Computed values

At the PBEsol level, ordered Sn0.4Si0.6 in Cm, #8 shows an average volume per atom of 25 Å³ per atom. At the PET-OMAD-S (machine-learned potential) level, Sn3GeSi2N8 in Pm, #6 (-2.25% (001) biaxial strain, out-of-plane dimension fixed) shows a ΔE vs. the undeformed cell of 13.86 meV per atom and a mean biaxial stress (tension positive) of -7.588 GPa. According to PBE, Cu3Au-type Ni3Mn (biaxially strained by -1% in the (111) plane) has a total magnetic moment per atom of 1.1 Bohr magnetons per atom. Experiment gives unstrained Ni3Mn (Cu3Au type, Pm-3m) a saturation moment per atom of 1.1 μB (0 K, ordered state). According to PBE, Pt2Ru2GeSi3 in Pm, #6 (biaxially strained by -3% in the (001) plane) has a ΔE vs. the undeformed cell of 26.56 meV per atom and a mean biaxial stress (tension positive) of -9.934 GPa. At the LDA level, LiNbO3-type MgSiO3 (-1.5% [0001] uniaxial strain) shows a calculated minimum direct band gap of 5.315 eV. In the lab, unstrained MgSiO3 (enstatite, Pbca) shows a band gap of 8.8 eV (300 K, normal-incidence specular reflectance). At the MACE-MPA-0 (machine-learned potential) level, Cd2ScAl3O8 in R-3m, #166 shows an isotropic shear modulus μ (Hill approximation) of 64.57 GPa, an aggregate Young's modulus Y (VRH) of 170.7 GPa, a C11 of 252.1 GPa, a C12 of 101.4 GPa, a C13 of 99.68 GPa and a C33 of 342.4 GPa. At the PBE level, zinc-blende BN (biaxially strained by +1% in the (001) plane) shows an average volume per atom of 6 Å³ per atom. In experiments on unstrained BN (F-43m), the volume is 5.91 Å³/atom (diffraction). At the EAM (force field) level, CoCuAl5 in Cm, #8 (biaxially strained by +0.5% in the (010) plane) shows a ΔE vs. the undeformed cell of 0.367 meV per atom and a mean biaxial stress (tension positive) of 0.772 GPa. At the GFN1-xTB (tight binding) level, V4CN3 in Pm-3m, #221 (-3.6% [001] uniaxial strain) shows an average volume per atom of 8 Å³ per atom. According to PBEsol, RbLiS in P6_3/mmc, #194 (fixed KLiS cell) has a C33 of 55.20 GPa, a C44 of 28.69 GPa, a Poisson's ratio νH in the Hill approximation of 0.262, a longitudinal wave velocity of the polycrystalline aggregate of 4.886 km s⁻¹, a transverse sound velocity vt of the polycrystalline aggregate of 2.774 km s⁻¹ and a Debye temperature from elastic constants of 326.5 K. At the WC level, TiNbO4 in I-4m2, #119 (+1.6% [110] uniaxial strain) shows a mean density of states in a window of roughly ±0.2 eV centred on EF of 0.637 states/eV per atom, a near-EF spin polarization of 39.57 %, a maximum spin magnetic moment on a single atom of 0.315 μ_B, a ΔE vs. the undeformed cell of 1.420 meV per atom and a uniaxial tensile stress (negative in compression) of 2.092 GPa. At the PBE level, KLaSTe in R3m, #160 (remark: without LO-TO splitting) shows a highest Γ-point phonon frequency of 197 cm^-1. According to RPBE, a 2D sheet of CrTaTe4 has a calculated bandgap energy of 0.0 eV. According to rSCAN, Ga2AlAs3 in P3m1 (-2.25% biaxial strain in the (0001) plane, other dimensions held) has an average electron effective mass of 0.28 mₑ. According to LDA, SnTi3Se8 in P-4, #81 has a heat of formation of -0.7 eV/atom. At the r2SCAN level, HfZrSn2Se8 in C2 (remark: doubtful) shows a mh* (harmonic average over directions) of 0.688 mₑ.